Calculated properties

SevenNet-l3i5 (machine-learned potential) run on HfVF6 (Fm-3m) finished: lowest optical phonon at the zone centre (negative if imaginary) = 15.63 cm⁻¹
SevenNet-0 (machine-learned potential) run on CdBi2HfO6 (R3) finished: volume = 15.1 Å³ per atom
PET-OMAD-S (machine-learned potential) run on RuAl2 (Pnma) finished: elastic Debye temperature = 540.9 K [measured: RuAl2 (orthorhombic TiSi2 type, Fddd): Debye temperature 520 K (ceramic, from elastic constants, ultrasonic pulse echo)]
DSH run on Ba2SrPbPt2O6 (Cm) finished: calculated band gap = 2.73 eV
PBEsol run on TaNbWCu (P4mm) (remark: without LO-TO splitting) finished: highest zone-center phonon frequency = 234 cm⁻¹
HSE06 run on LiAlSiSe4 (I-4) finished: calculated smallest direct gap = 3.707 eV
PBEsol run on ZrTi3Si4 (Cm), uniaxial strain ε = -2% along [100] finished: lowest optical phonon at the zone centre (negative if imaginary) = 151.5 cm⁻¹
PBEsol run on MgAu4Sn (F-43m) finished: Poisson's ratio (Hill average) = 0.405, longitudinal speed of sound in a polycrystal = 3.345 km/s, transverse speed of sound in a polycrystal = 1.338 km/s, elastic Debye temperature = 167.8 K
PBEsol run on V6C3N2 (C2/m) finished: elastic Debye temperature = 845.0 K
r2SCAN run on LuAlTa2O8 (P2/m) finished: lowest optical phonon at the zone centre (negative if imaginary) = 32.45 cm⁻¹
LDA run on Cs2KMoBrF5 (I4mm), biaxial ε_∥ = +3%, (001) plane finished: net magnetic moment = 0.30 μB per atom
PBEsol run on InGaPSb (P3m1) finished: lowest optical phonon at the zone centre (negative if imaginary) = 35.25 cm⁻¹
PBEsol run on InGa2AlP4 (P-42m), +1% (001) biaxial strain, out-of-plane dimension fixed (remark: doubtful) finished: mean electronic relative permittivity = 10.37, long-wavelength refractive index (mean over directions) = 3.220
PBEsol run on NaRbS (P4_2/mmc) finished: mean electron effective mass = 0.31 electron masses
HSE06 run on V2CuGa (P4/mmm) finished: calculated band gap = 0.00 eV
HSE12s run on TaIr (Cmmm) (remark: without LO-TO splitting) finished: highest zone-center phonon frequency = 190 cm⁻¹
PET-MAD-S 1.6 (machine-learned potential) run on CuAg7P4 (P-43m) finished: bulk modulus = 84 GPa
r2SCAN run on HfZrO4 (I-4m2) finished: density = 6.511 g/cm³, mean distance to the nearest neighbour = 2.066 Å, lattice constant a = 4.003 Å, lattice constant c = 10.62 Å, mean distance from the Zr site to its 6 nearest neighbours = 2.099 Å
TPSSh run on Mg2CdHgZn2Te6 (P2), biaxial ε_∥ = -1.2%, (001) plane finished: calculated band gap = 1.00 eV
MS1 run on TaTi2N3 (P6_3mc), same cell size and shape as TaW2N3 finished: calculated band gap = 0.00 eV
r2SCAN+rVV10 run on Mg6HgS6Se (R3m) finished: volume = 23.4 Å³ per atom
PBEsol run on SrAg2PbS4 (I-42m) finished: volume = 22.7 Å³ per atom
r2SCAN run on VWCN (Pm), same cell size and shape as TaWCN (remark: doubtful) finished: resistivity at 300 K = 32.7 μΩ cm
PBEsol run on MgZn5GeO8 (Immm) finished: mean electron effective mass = 0.24 electron masses
PBEsol run on TiHfNbIr (F-43m) finished: elastic Debye temperature = 299.7 K
HISS run on YAlN2 (P2/m), same cell size and shape as ScAlN2 finished: calculated smallest direct gap = 1.832 eV
r2SCAN run on Ta2VB4 (Immm) finished: volume = 9.8 Å³ per atom
PBEsol run on PbBiO2F (P2_1/m), uniaxial strain ε = +0.75% along [001] (remark: without LO-TO splitting) finished: highest zone-center phonon frequency = 467 cm⁻¹
r2SCAN+SOC run on IrRu2 (I4/mmm) finished: calculated band gap = 0.00 eV
HSEsol+SOC run on rutile WO2 (P4_2/mnm), biaxial ε_∥ = +0.5%, (100) plane finished: calculated band gap = 0.00 eV
MACE-MPA-0 (machine-learned potential) run on B2PN (P-4m2) (remark: doubtful: it relaxed to a cell whose proportions differ from the given one's by over 8%; without LO-TO splitting) finished: highest zone-center phonon frequency = 607 cm⁻¹
PBEsol run on La2NiCu3 (Pmm2) finished: formation energy = -0.19 eV per atom